Crystal; Symmetry; Theory; Compression modulus [GPa]; experimental value
Ir2Ni; Immm, #71; DFT (r2SCAN); 329; -
Ni2CuIn; Pmmm, #47; DFT (PBEsol); 164; -
HfZr5N6; P-6m2, #187; DFT (PBEsol); 267; -
RuPdAl2; P4/mmm, #123; PET-OMAD-S (machine-learned potential); 183; -
Ge3Pb3C2; Cm, #8; PET-OMat-S (machine-learned potential); 45; -
PbSbO2I; Cmcm, #63; DFT (PBEsol); 48; -
cubic CaTiO3; Pm-3m; AFQMC; 197; CaTiO3 (orthorhombic perovskite, Pnma): bulk modulus = 181 GPa (300 K, high-pressure XRD equation of state)
CaLaAsTe; R3m, #160; PET-OMAD-S (machine-learned potential); 43; -
Hf3ZrRh2; P4/mmm, #123; PET-MAD-S 1.6 (machine-learned potential); 114; -
BeCd2S3; I-4m2; DFT (PBEsol); 71; -
Sr2Zn; I4/mmm; SevenNet-l3i5 (machine-learned potential); 20; -
Zn6Te5O; P31m, #157; PET-MAD-S 1.6 (machine-learned potential); 56; -
CaSr3S4; P4/mmm, #123; DFT (LDA); 60; -
VN2F4; P-1, #2; r²SCAN+D3(BJ); 15; -
EuMg2Ag; Cmcm, #63; DFT (r2SCAN); 38; -
Cu2HgPbS2Te2; Fmm2, #42; DFT (PBEsol); 57; -